Crystal  Symmetry  Method  V/N [Å³/atom]  measured
monoclinic potassium lithium cadmium oxide (KLiCdO₂)  C2/m  r2SCAN  14.6  -
wolframite-type MgWO₄  -  r2SCAN  10.9  volume 10.98 Å³/atom (diffraction)